crystal; symmetry; method; volume [Å³/atom]; measured
Y2C electride; R-3m; GGA-PBEsol; 22; volume 22.71 Å³/atom (diffraction)